compound, symmetry, case, experiment, method, result
orthorhombic Ag3Au, Cmmm, +3% uniaxial strain along [001], -, DFT (LDA), calculated band-gap energy 0.00 eV
hexagonal BAs (boron monoarsenide), P6_3mc, on the lattice of BP, "unstrained BAs (cubic, F-43m): Young's modulus 388 GPa (single crystal); unstrained BAs (zinc blende, F-43m): shear modulus 128 GPa (single crystal, from measured elastic constants)", MACE-MPA-0+D3(BJ) (machine-learned potential), G_VRH 89.70 GPa; Hill Young's modulus E_H 248.0 GPa; C11 474.7 GPa; C12 314.8 GPa; C13 240.7 GPa; C33 623.8 GPa
rhombohedral Al3Co4Si, R3, +1.6% biaxial strain in the (0001) plane, -, DFT-PBE, DOS near E_F (about ±0.2 eV) 0.769 states/eV per atom; spin polarization near the Fermi level -3.80 %; largest single-site spin moment (m_max) 0.501 μB; strain energy 5.674 meV atom⁻¹; avg. in-plane stress (+ = tension) 4.909 GPa
HfTiO4, I-4m2, at 5 GPa, -, vdW-DF-cx, lowest ω_opt(Γ) (< 0 if imaginary) -70.92 cm⁻¹